Computed values

formula; symmetry; case; method; result; measured
BaYbNi2P2; P-3m1; -; r2SCAN meta-GGA; calculated band gap 0.00 eV; -
orthorhombic AcSb2O4I; Amm2; -; r2SCAN+rVV10; volume 20.4 Å³/atom; -
orthorhombic SiH; Pnma; -; r2SCAN+D4; "density-of-states mass of the electrons 0.49 mₑ; electrons' least distance to the next band, among the states near their edge 0.35 eV; electron mass in the lightest direction 0.14 mₑ; electron mass in the heaviest direction 1.22 mₑ; electrons' distance to the next band at their edge 0.45 eV; density-of-states mass of the holes 1.91 mₑ"; -
orthorhombic K4TiWP4; I222; -; HSE06 hybrid DFT; calculated least direct gap 0.98 eV; -
monoclinic Se (selenium); C2/m; -; rev-vdW-DF2; volume 24.0 Å³/atom; Se (P21/c): volume = 30.13 Å³/atom (diffraction)
rhombohedral LiSn2P2; R-3m; -; anisotropic Eliashberg theory in PBEsol; superconducting temperature by anisotropic Eliashberg theory 1.6 K; -
LiAlBr4; Cmcm; -; HSE06 hybrid DFT; calculated least direct gap 5.10 eV; -
cubic Ba2GaTaO6; Fm-3m; -; r2SCAN meta-GGA; "hole mass in the heaviest direction 2.03 mₑ; holes' distance to the next band at their edge 0.00 eV; electrons' least distance to the next band, among the states near their edge 0.00 eV; holes' least distance to the next band, among the states near their edge 0.00 eV; distance from the electrons' edge to the other spin's 0.00 eV; distance from the holes' edge to the other spin's 0.00 eV"; -
tetragonal LiBe2GaS4; I-42m; -; r2SCAN meta-GGA; "density 2.76 g/cm³; energy above competing phases 46 meV/atom; cohesive energy 4.14 eV/atom"; -
MgGaF3; Pm-3m; -; HSE06 hybrid DFT; calculated band gap 4.90 eV; -
cubic Li7Cu4Si4; P-43m; -; r2SCAN meta-GGA; "least plasma energy over polarisations 6.23 eV; share of sunlight that a flat surface absorbs 21 %; plasmonic quality −ε1/ε2 at 532 nm 3.58; reflectance at 532 nm 81 %; transmittance of daylight through a film 10 nm thick 78 %; contrast of the reflectance between polarisations at 532 nm 0 points"; -
monoclinic La2HgS2Br4; C2/m; temperature: 300; Boltzmann equation in PET-MAD, on a structure that the potential relaxed and DFT didn't; "share of the lattice thermal conductivity that is tunnelling between modes at 300 K by the Boltzmann equation in a learned potential 8 %; share of the heat-carrying phonons' scattering that is by four-phonon collisions at 300 K by the Boltzmann equation in a learned potential 7 %; free path beyond which half of the heat is carried at 300 K by the Boltzmann equation in a learned potential 16.3 nm"; -